formula; symmetry; case; functional; result; experiment
trigonal potassium scandium molybdate; #164; -; r2SCAN meta-GGA; net magnetic moment μ 0.0 Bohr magnetons per atom; -
orthorhombic AcSn₂Br₇ (actinium tin bromide); #36; -; r²SCAN+rVV10; calculated bandgap energy 3.3 eV; -
rhombohedral TiCrH₄ (titanium chromium hydride); #166; -; r2SCAN meta-GGA; formation energy per atom -0.3 eV atom⁻¹; -
BaZr(PO4)2; P-3m1; -; r2SCAN meta-GGA; "theoretical density 3.82 g cm⁻³; formation energy with respect to competing phases 7 meV atom⁻¹; energy of cohesion 6.17 eV atom⁻¹"; -
orthorhombic Be₄Si₂O₇(OH)₂; #36; -; the Bethe-Salpeter equation (on r²SCAN's bands); "BSE binding energy of the lowest singlet exciton 0.990 eV; first bright exciton energy above S1 0.000 meV; E(first non-dark singlet) − E(S1) 0.000 meV; energy of the lowest singlet exciton relative to the lowest triplet 292.8 meV"; -
YZr2CuGa2; Cmcm; no spin; r2SCAN meta-GGA; "theoretical density 6.52 g cm⁻³; energy of cohesion 4.69 eV atom⁻¹; Fermi-level density of states 0.907 per eV per atom"; -
hexagonal BaPd₂Cu₃ intermetallic; #191; -; r2SCAN meta-GGA; "theoretical density 8.47 g cm⁻³; formation energy with respect to competing phases 88 meV atom⁻¹; energy of cohesion 3.89 eV atom⁻¹; Fermi-level density of states 0.29 per eV per atom"; -
K5Fe3Cl12; Fmm2; -; r²SCAN+U+rVV10; calculated lowest direct bandgap 1.34 eV; -
tetragonal cobalt chromate; #82; -; r²SCAN+U; "maximum on-site magnetic moment 2.46 μB; μ_0M_s 0.00 T; lowest energy among non-FM spin configurations, referenced to FM -8 meV per magnetic atom"; -
triclinic FeMo₃S₄ (iron molybdenum sulfide); #2; -; r2SCAN meta-GGA; volume per atom 17 Å³/atom; volume = 16.79 Å³/atom (diffraction)
LuScSi2O7; C2; -; r2SCAN meta-GGA; volume per atom 12 Å³/atom; -
rhombohedral RbTl₂InF₆ (rubidium thallium indium fluoride); #148; -; HSE06 hybrid DFT; calculated bandgap energy 5.6 eV; -